SmS2 in P21/c
functional: PET-OMat-S (machine-learned potential)
formation energy: -1.75 eV/atom

Ba4AsTe2I in I4/mmm
functional: PBEsol
lowest optical phonon at the zone centre (negative if imaginary): 38.43 cm⁻¹

tetragonal LuScH4F2 in #139, lattice parameters set to LuAlH4F2 values
functional: HSE06
mean electron effective mass: 0.65 m_e

orthorhombic Al2GaPAs2 in #44, +2.25% shear deformation between [100] and [001]
functional: LDA
remark: doubtful: the differences between the cells may be largely numerical noise or rounding
mean electron effective mass: 0.32 m_e

BaAl2O4 in P6322, +1.2% biaxial strain in the (0001) plane
functional: HSE06
volume: 15.2 Å³/atom
observed: unstrained BaAl2O4 (P6322): volume = 14.88 Å³/atom (diffraction)

orthorhombic MnPt7 in #65, +1.5% equibiaxial strain in (001)
functional: PBEsol
net magnetic moment: 0.55 μB/atom

cubic Sr2ZrTaO6 in #225, -0.5% [110] uniaxial strain
functional: HSE12s
density of states within about 0.2 eV of the Fermi level: 0.182 states/eV per atom

orthorhombic CH3SiNO in #62, -1% equibiaxial strain in (001)
functional: HSE06+D3
volume: 13.0 Å³/atom

orthorhombic Co6In5Al in #65
functional: PBEsol
formation energy: 0.02 eV/atom

tetragonal zircon BiVO4 in #141
functional: HSEsol
computed band gap: 3.80 eV

BaWPO6 in P312
functional: N12
bulk modulus: 117 GPa

monoclinic ordered ZnSiP0.5SbAs0.5 in #5
functional: PBEsol
volume: 23.4 Å³/atom

trigonal Ca3Mg6Sb2PAs3 in #157
functional: r2SCAN
computed band gap: 1.51 eV

LuRbO2 in R-3m
functional: HSE06
computed smallest direct gap: 2.128 eV

hexagonal Pt2GeSi2 in #194
functional: PBEsol
volume: 16.4 Å³/atom

orthorhombic HfTe5 in #63
functional: B1WC
computed smallest direct gap: 0.303 eV
observed: band gap = 0.01 eV (single crystal, 4.2 K, magneto-infrared Landau level spectroscopy)